First-principles data

At the r2SCAN+U level, CaFe3O5 (Cmcm) shows a modulus of rigidity of 80.2 GPa and an elastic modulus of 208 GPa. At the PBE level, Al3CrO6 (R3) shows a modulus of rigidity of 134 GPa and an elastic modulus of 336 GPa. According to r2SCAN, calcium metaborate (CaB2O4) (C2) has a modulus of rigidity of 110 GPa and an elastic modulus of 271 GPa. According to r2SCAN, Re2OsC (P-3m1) has a modulus of rigidity of 272 GPa and an elastic modulus of 671 GPa. At the r2SCAN level, AuBi2Gd3Tm3 (P-62m) shows a modulus of rigidity of 35 GPa and an elastic modulus of 89 GPa. At the r2SCAN level, BCoMn (Fmmm) shows a modulus of rigidity of 142.8 GPa and an elastic modulus of 346 GPa. According to r2SCAN, B2Be2O5 (C2/c) has a modulus of rigidity of 68 GPa and an elastic modulus of 172 GPa. According to r2SCAN, VRe5B2 (Amm2) has a modulus of rigidity of 186 GPa and an elastic modulus of 478 GPa. At the r2SCAN level, NpOS (P4/nmm) shows a modulus of rigidity of 70 GPa and an elastic modulus of 181 GPa. According to r2SCAN, Co2ReSi2W (Cmc2_1) has a modulus of rigidity of 181.3 GPa and an elastic modulus of 456 GPa. According to r2SCAN, BaEuSi4 (I-4m2) has a modulus of rigidity of 39.8 GPa and an elastic modulus of 96.8 GPa. According to r2SCAN, BaGeNi (Pnma) has a modulus of rigidity of 22 GPa and an elastic modulus of 57 GPa. At the r2SCAN level, As3K2Mo3Rb (P2_1/m) shows a modulus of rigidity of 12 GPa and an elastic modulus of 31 GPa. According to r2SCAN, B2C2Lu (P4/mbm) has a modulus of rigidity of 129 GPa and an elastic modulus of 316 GPa. According to r2SCAN+rVV10, Au2Eu3Sb4Zn2 (P-3m1) has a modulus of rigidity of 27 GPa and an elastic modulus of 69 GPa. In the lab, NbSi2 (P6422) shows a shear modulus of 153.2 GPa (single crystal, resonant ultrasound spectroscopy) and a Young's modulus of 362.8 GPa. According to PBE, hexagonal niobium disilicide has a modulus of rigidity of 141 GPa and an elastic modulus of 333 GPa.